| crystal | symmetry | system | method | result | measured |
|---|---|---|---|---|---|
| Pb2HfTiS6 | Pmm2 | at 4 GPa | GGA-PBE | directional harmonic mean hole mass ⟨1/m_h*⟩⁻¹ 0.642 mₑ | - |
| hexagonal indium nitride | - | - | GFN1-xTB (tight binding) | G_Hill 28.54 GPa; aggregate Young's modulus Y (VRH) 76.20 GPa; elastic tensor component C11 118.8 GPa; elastic tensor component C12 57.03 GPa; elastic tensor component C13 52.34 GPa; elastic tensor component C33 131.0 GPa | C12 = 104 GPa (298 K); InN (P63mc): C11 = 225 GPa (film, grazing-incidence inelastic x-ray scattering), C13 = 108 GPa (film, grazing-incidence inelastic x-ray scattering), C33 = 265 GPa (film, grazing-incidence inelastic x-ray scattering) |
| rock-salt lithium chloride | - | - | GGA-PBE | incompressibility 32 GPa | bulk modulus = 31.5 GPa (NaCl type) |
| ordered In0.5Ga0.5N | Pmc21 | - | GGA-PBEsol | directional harmonic mean hole mass ⟨1/m_h*⟩⁻¹ 0.179 mₑ | - |